Computed values

Zn2FeSi (Fm-3m), on the lattice of Co2FeSi by LDA -> magnetic moment 0.00 μB/atom
MnLuSi3 (P63/mmc) by PBE -> magnetic moment 0.21 μB/atom
SbFeO3 (R3m) by revTPSS (remark: not the ground state) -> magnetic moment 0.68 μB/atom
TaFeBa2O6 (P4/mmm) by LDA -> magnetic moment 0.33 μB/atom
LiCu2VF7 (C2/c) by r²SCAN -> magnetic moment 0.21 μB/atom
Fe3LaBa2O9 (P-3m1), under 10 GPa by SCAN -> magnetic moment 0.75 μB/atom
perovskite CoSrO3 by RPBE -> magnetic moment 0.48 μB/atom; vs experimental value: saturation moment per atom 0.5 μB (cubic perovskite)
MnZr3Hf4 (Pmm2), strained +2.25% in shear between [001] and [010] by LDA -> magnetic moment 0.42 μB/atom
MoFeNi2 (P4/mmm) by PBE -> magnetic moment 0.88 μB/atom
CuMgO2 (P3m1) by PBE+U -> magnetic moment 0.25 μB/atom
MnFePt2Ni4 (C2/m), +1.5% uniaxial strain along [001] by RPBE -> magnetic moment 1.23 μB/atom
Co3Ge2 (P-6m2) by LDA -> magnetic moment 0.30 μB/atom
gamma′-Ni4N, (110) in-plane biaxial strain of +0.5% by PBE -> magnetic moment 0.36 μB/atom
AlCrO2Cl2 (Pmm2), uniaxially strained by -1.5% along [010] by HSE06 -> magnetic moment 0.50 μB/atom
VTaO4 (I41md), +2% biaxial strain in the (001) plane by LDA -> magnetic moment 0.33 μB/atom
Fe7Ge4 (P-6m2), (11-20) in-plane biaxial strain of -0.5% by PBE -> magnetic moment 1.17 μB/atom